Simulation summary

crystal & symmetry & case & lab value & theory & remark & result \\
\hline
La2I3Cl3 & Cm & - & - & DFT-r2SCAN & - & ΔE_f -2.25 eV/atom \\
melilite-type Sr2MgSi2O7 & - & - & - & phonons at Γ and the response to a field (r2SCAN+rVV10) & - & total (electronic + ionic) dielectric constant passed to AMSET 7.6; effective phonon energy for polar optical scattering 50 meV \\
LiY6Ni2(1 0 1) slab & Immm & ISPIN = 1 & - & DFT-PBEsol & - & E_surf 1.05 J/m2 \\
Ba2HfO4 & I4/mmm & gap: HSE06, wavelength: 589, thickness: 500 & - & r2SCAN with independent particles and HSE06's gap, at 589 nm & - & sub-direct-gap refractive index n(589 nm) 2.001; birefringence Δn at 589 nm for a photon energy below the direct gap 0.041 \\
Pt2In3(11-20) slab & P-3m1 & - & - & r2SCAN+rVV10 & - & E_surf 1.20 J/m2 \\
La3Sc5O12 & Ia-3d & - & - & DFT-r2SCAN & - & shear modulus of elasticity 63 GPa; elastic modulus 163 GPa \\
V2NiAs3 & C2/m & - & - & DFT-r2SCAN & - & B_0 113 GPa \\
W17O47 & P2/m & - & volume = 13.41 Å³/atom (diffraction) & DFT-HSE06 & - & V/N 13.3 A^3/atom \\
Ruddlesden-Popper Sr3Fe2O7 & - & - & - & DFT-r2SCAN & - & ΔE_f -2.44 eV/atom \\
OsAs12O20 & I23 & - & - & DFT-HSE06 & - & calculated E_gap 1.90 eV \\
KNdGeS4 & P21 & - & - & DD-r2SCANH & 4f levels left out & E_g^dir − E_g (DD-r2SCANH) 0.15 eV \\
V2C & P-3m1 & - & density = 5.75 g/cm³ (Mo2C type, x-ray) & DFT-r2SCAN & - & crystallographic density D_x 5.83 g/cm3; energy above the lowest-energy combination of other phases 12 meV per atom; density of states at the Fermi energy 0.36 per eV per atom \\